DFT results

Task: estimate the r2SCAN meta-GGA result for double perovskite La$_2$O$_6$TiZn.
Answer: average volume per atom 12.4 Å³/atom
In the lab, it shows a volume of 12.33 Å³/atom (diffraction).